First-principles data

Q: What does r²SCAN+rVV10 give for NbMnNiAl (F-43m, no. 216) (lattice parameters set to NbMnIrAl values)?
A: The magnetic moment per atom is 0.70 μB per atom.

Q: What does PBEsol give for Nb4Mn3Fe (Pmmm, no. 47) (under biaxial strain of +0.8% in the (010) plane)?
A: The magnetic moment per atom is 0.08 μB per atom.

Q: What does PBEsol+SOC give for Cr2PdTe6 (P-31m) (at 2 GPa)?
A: The magnetic moment per atom is 0.56 μB per atom.

Q: What does LDA give for KMnCl3 (Pm-3m, no. 221)?
A: The magnetic moment per atom is 0.00 μB per atom.

Task: estimate the HISS result for L21 MnCo2Ge.
Answer: magnetic moment per atom 2.00 μB per atom
As measured, MnCo2Ge (Fm-3m) has a saturation moment per atom of 1.267 μB (5 K, SQUID magnetometry).

Q: What does WC give for NbCoSi (F-43m, no. 216) (lattice parameters set to MoCoSi values)?
A: The magnetic moment per atom is 0.00 μB per atom.

Q: What does HSE06 give for MnAu3 (I4/mmm, no. 139) (remark: not the ground state)?
A: The magnetic moment per atom is 1.16 μB per atom.

Q: What does PBEsol+SOC give for CoIr3 (I4/mmm, no. 139)?
A: The magnetic moment per atom is 0.25 μB per atom.

Q: What does PBEsol give for ScFeGe (I4/mmm, no. 139) (ferromagnetic (100) sheets with alternating magnetization)?
A: The magnetic moment per atom is 0.00 μB per atom.

Q: What does HSE06 give for WCoNi2Ge2 (P4mm, no. 99) (lattice parameters set to WPdNi2Ge2 values)?
A: The magnetic moment per atom is 0.49 μB per atom.

Q: What does PBEsol give for MnFe14Al (Cmmm, no. 65) (uniaxially strained by +1% along [001])?
A: The magnetic moment per atom is 1.89 μB per atom.

Task: estimate the r²SCAN+D3(BJ)-ATM result for TiTa2VS8 (P2/m).
Answer: magnetic moment per atom 0.16 μB per atom

Task: estimate the PBEsol result for Fe2AlGe (Fmm2) (spins ferromagnetic) (remark: doubtful).
Answer: magnetic moment per atom 0.03 μB per atom

Task: estimate the PBEsol result for CoPtNi4 (C2/m, no. 12).
Answer: magnetic moment per atom 0.79 μB per atom

Task: estimate the PBEsol result for Mn3Fe3Pt2Ni2 (P4mm).
Answer: magnetic moment per atom 1.81 μB per atom

Q: What does rev-vdW-DF2 give for B20 CrGe?
A: The magnetic moment per atom is 0.35 μB per atom.

Q: What does MS-B86bl give for Co2Cu3In5 (P3m1, no. 156) (at 16 gigapascals)?
A: The magnetic moment per atom is 0.22 μB per atom.

Q: What does r²SCAN give for CoCu4In7 (Cmm2)?
A: The magnetic moment per atom is 0.12 μB per atom.

Task: estimate the HSE06 result for BaEr2MnO5 (Immm, no. 71).
Answer: magnetic moment per atom 1.20 μB per atom

Task: estimate the PBEsol result for MnNb2O6 (P42/mnm) (on the lattice of CuNb2O6).
Answer: magnetic moment per atom 0.56 μB per atom

Q: What does r²SCAN give for FeMnPt3Ni (P4mm, no. 99) (remark: not the ground state)?
A: The magnetic moment per atom is 1.49 μB per atom.

Q: What does AM05 give for Rh2MnIn (P4/mmm)?
A: The magnetic moment per atom is 1.10 μB per atom.

Task: estimate the WC result for WMo2Co2 (I4mm, no. 107).
Answer: magnetic moment per atom 0.36 μB per atom

Task: estimate the PBEsol result for GdPd3B (Pm-3m, no. 221).
Answer: magnetic moment per atom 1.42 μB per atom